Computed values

Formula & Symmetry & Case & lab value & Functional & Remark & Result \\
\hline
tetragonal Hf$_3$Te$_2$ & I4/mmm & under biaxial strain of +1.2% in the (001) plane & - & HSE12 & - & calculated E$_g$ 0.00 eV \\
D022 TiAl$_3$ & - & - & - & r²SCAN & - & volume per atom 15.7 Å³/atom \\
tetragonal Hf$_3$Fe & P4/mmm & - & - & LDA+SOC & - & net spin moment 0.06 μB per atom \\
triclinic AgCu$_3$In & P-1 & - & - & r²SCAN & - & mean density of states in a window of roughly ±0.2 eV centred on E$_F$ 0.283 states/eV per atom \\
monoclinic Cu$_4$ZrSnSe$_6$ & Cm & - & - & r²SCAN & - & formation energy -0.54 eV per atom \\
hexagonal MgSnSeTe & P6$_3$mc & - & - & DFT-LDA & doubtful: it includes the strain energy of another functional's geometry & formation energy -0.59 eV per atom \\
tetragonal Zr$_2$Si & I4/mmm & - & - & DFT-LDA & doubtful: it includes the strain energy of another functional's geometry & relative total energy (I4/mcm phase taken as zero) 71.45 meV/atom \\
monoclinic La$_2$FeAlO$_6$ & C2/m & under biaxial strain of +3% in the (001) plane & - & mBJ & - & max. atomic spin moment m$_s$ 4.123 μ_B \\
orthorhombic Nb$_6$MoCu$_5$ & Immm & - & - & MACE-MPA-0 (machine-learned potential) & doubtful: it relaxed to a cell whose proportions differ from the given one's by over 8% & volume per atom 15.5 Å³/atom \\
tetragonal Na$_3$TaSe$_4$ & I-42m & - & - & HSEsol & - & volume per atom 31.7 Å³/atom \\
monoclinic Y$_2$O$_3$ & C2/m & - & a = 13.892, b = 3.494, c = 8.614 Å (synchrotron powder XRD, on the paper's own axes), density = 5.43 g/cm³ (monoclinic) & r²SCAN & - & cell parameter a 13.95 angstrom; lattice parameter b 3.490 angstrom; c-axis length 8.614 angstrom; theoretical density 5.450 g/cm^3; mean nearest-neighbour distance 2.234 angstrom; β (conventional cell) 100.2 degrees \\
tetragonal ordered Ba$_{0.5}$Sr$_{0.5}$FeO$_3$ & P4/mmm & [001]–[100] shear strain: +2.25% & - & HSE & - & calculated E$_g$ 0.00 eV \\
CuCoBr2I2 & P1 & - & - & r²SCAN & - & formation energy -0.50 eV per atom \\
rhombohedral Ag$_9$Al$_5$Si & R3 & - & - & BEEF-vdW & - & calculated E$_g$ 0.00 eV \\
Mg2AuInS4 & I-42m & - & - & PET-MAD-S 1.6 (machine-learned potential) & - & frequency of the lowest Γ-point optical mode (negative values denote imaginary frequencies) -42.25 cm^-1 \\
C14 Laves phase URe$_2$ & - & uniaxial strain ε = +3% along [0001] & - & MACE-MPA-0 (machine-learned potential) & - & strain-induced change in total energy 9.808 meV/atom; uniaxial normal stress (compression negative) 5.389 GPa \\